DFT results

RhU2C2 (I4/mmm) was studied in optB86b-vdW, where its net moment equals 0.33 μB/atom.

Within r²SCAN, the (110) surface of CoB (Pnma) (3.9 Å film) is found to have a net moment of 0.34 μB/atom.

Within GGA-PBEsol, a (010)-oriented double perovskite ReLa2LiO6 surface (slab thickness = 11.3 Å) is found to have a net moment of 0.10 μB/atom.

Within HISS, a (100)-oriented MnNb2Si2 surface (P4/mbm) (slab thickness = 12.6 Å) (remark: not the ground state) is found to have a net moment of 0.64 μB/atom.

Within GGA-PBEsol, a (100)-oriented Ni2Co5Fe surface (I4/mmm) (slab thickness = 5.2 Å) is found to have a net moment of 1.64 μB/atom.

a (110)-oriented GaMn4Hf5 surface (P4/mmm) (slab thickness = 4.5 Å) was studied in r²SCAN, where its net moment equals 0.95 μB/atom.

Within WC, a (100)-oriented AlFeLa2O6 surface (I4/m) (slab thickness = 5.4 Å) (remark: not the ground state) is found to have a net moment of 0.50 μB/atom.

Within LDA, Bi4U3Y (Pm-3m) is found to have a net moment of 0.98 μB/atom.

a (11-20)-oriented Sn2CuCo surface (P-6m2) (slab thickness = 8.0 Å) was studied in GGA-PBEsol, where its net moment equals 0.08 μB/atom.

Within LDA+SOC, Pt2Co (I4/mmm) is found to have a net moment of 0.81 μB/atom.

Within r²SCAN, the (110) surface of Hf2MnRh (Fm-3m) (6.7 Å film) is found to have a net moment of 0.44 μB/atom.

The (11-20) surface of CsReCl6 (R-3) (9.3 Å film) was studied in HSE12s, where its net moment equals 0.25 μB/atom.

Within HISS, Pd2NpSi2 (I4/mmm) (remark: not the ground state) is found to have a net moment of 0.87 μB/atom.

The (001) surface of CrGe2 (Pnma) (12.3 Å film) was studied in GGA-PBEsol, where its net moment equals 0.30 μB/atom.

Within MS-B86bl, a sheet of Cu2MoCl6 (R-3) (2 layers) is found to have a net moment of 0.22 μB/atom.

Within r²SCAN, Al5Ru2Mn (I4/mmm) is found to have a net moment of 0.24 μB/atom.

The (100) surface of KGdPdO3 (C2/m) (18.8 Å film) was studied in GGA-PBEsol, where its net moment equals 1.17 μB/atom.

Within HSE03, a (10-10) film of GdPdSb (about 8 Å thick) is found to have a net moment of 2.34 μB/atom.

Within vdW-DF-C09, CaIrO4 (C2/c) is found to have a net moment of 0.17 μB/atom.

LiNbO3-type NiTiO3 was studied in WC (remark: not the ground state), where its net moment equals 0.40 μB/atom. Measurements on NiTiO3 (R-3) find a saturation moment per atom of 0.446 μB (in a saturating field, 1.5 K, pulsed-field magnetisation).

Within HISS, a (100)-oriented Co3Ta surface (I4/mmm) (slab thickness = 7.2 Å) is found to have a net moment of 1.15 μB/atom.

Within GGA-PBEsol, the (100) surface of NaNpCO5 (Pmn21) (7.3 Å film) is found to have a net moment of 0.25 μB/atom.

Within WC, CsKMnCl4Br2 (I-4m2) is found to have a net moment of 0.33 μB/atom.

Within AM05, the (110) surface of TiCoNiCu (P4mm) (6.3 Å film) is found to have a net moment of 0.10 μB/atom.

Within GGA-PBEsol, a (110)-oriented AlCo2Si surface (P4/mmm) (slab thickness = 3.8 Å) (remark: doubtful) is found to have a net moment of 0.33 μB/atom.

a (101)-oriented Ir2V surface (I41/amd) (slab thickness = 11.2 Å) was studied in LDA, where its net moment equals 0.00 μB/atom.

A (100)-oriented slab of ZrMn2Ge2 (film thickness ~8 Å, plane indexed on the ordered lattice, Ni replacing the outermost Mn atoms) was studied in HSE06, where its net moment equals 0.71 μB/atom.

a (100)-oriented FeWBaP2 surface (I-4m2) (slab thickness = 5.8 Å) was studied in vdW-DF2, where its net moment equals 0.34 μB/atom.

a (100)-oriented Ni2Pt4Fe3 surface (C2/m) (slab thickness = 11.8 Å) was studied in AM05, where its net moment equals 1.29 μB/atom.

Within LDA, MoZr3O8 (C222) is found to have a net moment of 0.16 μB/atom.

Within HSE06, MnAuCs2Br6 (I4/mmm) is found to have a net moment of 0.40 μB/atom.

cubic perovskite FeSrO3 (Pm-3m) was studied in r²SCAN, where its net moment equals 0.79 μB/atom. In experiments on FeSrO3 (Pm-3m), the saturation moment per atom is 0.7 μB (in a saturating field, 4 K, pulsed-field magnetization along [111]).